First-principles data

With DFT-r2SCAN, we obtain for CeZnPO (R-3m) an atomic volume of 17.9 Å3/atom.
As measured, YMnO3 (P63cm) has a volume of 12.49 Å³/atom (diffraction). With r²SCAN+U, we obtain for perovskite yttrium manganite an atomic volume of 11.4 Å3/atom.
Calculations on NaTbS2 (R-3m) with r²SCAN+rVV10 yield an atomic volume of 22.4 Å3/atom.
Calculations on tetragonal Cr4FeB3 (I4/mcm, tetragonal) with DFT-r2SCAN yield an atomic volume of 9.1 Å3/atom.
With DFT-r2SCAN, we obtain for orthorhombic V2RuRh (Pmmm, orthorhombic) an atomic volume of 13.5 Å3/atom.
Calculations on tetragonal GdFePO (P4/nmm, tetragonal) with DFT-r2SCAN yield an atomic volume of 15.5 Å3/atom.
Calculations on cubic Ti6RhIr (Pm-3, cubic) with DFT-PBE yield an atomic volume of 15.8 Å3/atom.
Calculations on tetragonal La3Cr2N6 (I4/mmm, tetragonal) with DFT-r2SCAN yield an atomic volume of 13.5 Å3/atom.
Calculations on cubic Ca4Mg4Fe3H22 (P-43m, cubic) with DFT-r2SCAN yield an atomic volume of 8.8 Å3/atom.
In the lab, LiBF4 (P3121) shows a volume of 12.67 Å³/atom (200 K, diffraction). Calculations on orthorhombic lithium tetrafluoroborate (LiBF4) (Cmcm, orthorhombic) with r²SCAN+rVV10 yield an atomic volume of 9.7 Å3/atom.
Calculations on triclinic chlorine dioxide (ClO2) (P-1, triclinic) with r²SCAN+D4 yield an atomic volume of 17.0 Å3/atom.
Calculations on orthorhombic VTcI6 (Fdd2, orthorhombic) with r²SCAN+rVV10 yield an atomic volume of 36.1 Å3/atom.